Calculations on FeCu5Pt2 (space group I4/mmm) with BEEF-vdW (remark: not the ground state) yield a volume of 13.3 Å³/atom.
Calculations on HgGaSSe (space group R3m) with vdW-DF2 yield a volume of 28.5 Å³/atom.
Calculations on monoclinic Ba2BiSbO6 (uniaxial [100] strain of +2%) with DFT-PBEsol yield a volume of 15.7 Å³/atom. In the lab, unstrained Ba2BiSbO6 (C2/m) shows a volume of 15.54 Å³/atom (diffraction).
With OFR2, we obtain for SrAg5 (space group F-43m) (under 1.5 GPa) a volume of 19.8 Å³/atom. Measurements on SrAg5 (P6/mmm) at ambient pressure find a volume of 21.47 Å³/atom (diffraction).